Calculations on SrSn3Te4 (R-3m) with r2SCAN+rVV10 yield a volume per atom of 33.3 Å3/atom.

Calculations on K2NiF4-type Ba2SnO4 with r2SCAN+rVV10 yield a formation enthalpy of -2.70 eV per atom.

Calculations on CaAg (Cmcm) (compare: elements) with GGA-PBEsol yield a V0 (PBEsol) of 25.81 Å3/atom and an E_f (PBEsol) of -0.310 eV per atom. Experiment gives CaAg (Cmcm) a volume of 27.22 Å³/atom (diffraction) and a formation enthalpy of -56 kJ/mol (alpha-TlI type, solution calorimetry).

With HSE, we obtain for Ca3FeRhO6 (R-3c) a calculated minimum direct band gap of 2.87 eV, a ρ of 4.79 g/cm^3 and a decomposition energy ΔEd (compound minus competing phases) of 17 meV atom⁻¹.

With r2SCAN+U+rVV10, we obtain for MnTaOF5·4H2O (P21) a ρ of 3.50 g/cm^3 and a decomposition energy ΔEd (compound minus competing phases) of 3 meV atom⁻¹.

Calculations on Sc6Te2Se (11-20) (P-62m) with r²SCAN yield an E_surf of 1.05 J/m2.

Calculations on NiV2S4 (C2/m) with r²SCAN yield a largest local moment of 1.57 μB, a magnetisation μ0M of 0.21 T, a magnitude of the spin polarisation P at the Fermi energy of 100 % and a FM stabilisation energy against the most favourable competing order of -61 meV per magnetic atom.

With r²SCAN, we obtain for Sm3FeAlS7 (P63) a volume per atom of 21.3 Å3/atom.

With r²SCAN, we obtain for zinc-blende BePo an αV/3 at 300 K (r2SCAN, full QHA) of 9.5 ppm/°C and a degree of cancellation of the positive thermal expansivity contribution by negative-γ phonon modes at T = 300 K (r2SCAN meta-GGA) of 0.00 %.

Calculations on RbGeICl2 (Cm) with r2SCAN+rVV10 yield a ρ of 3.41 g/cm^3, a decomposition energy ΔEd (compound minus competing phases) of 37 meV atom⁻¹ and a cohesive energy per atom of 3.10 eV per atom.

With r2SCAN+rVV10, we obtain for GaAsSe (Pnma) a magnetization M of 0.00 μB per atom.

With r²SCAN, we obtain for Li2ThN2 (P-3m1) a formation enthalpy of -1.21 eV per atom.

With r²SCAN, we obtain for LaIr2Ge2 (P4/nmm) a bulk modulus of 162 GPa.

Calculations on TiZn2 Laves phase (20-23) with GGA-PBEsol yield an E_surf of 1.92 J/m2.

With HSE, we obtain for Be4Te3Se (P-4m2) a calculated minimum direct band gap of 2.63 eV.

With diffusion Monte Carlo on cohesion (with LDA's fixed nodes), we obtain for Mg3Se2S (P-3m1) a DMC cohesive energy of 3.71 eV per atom.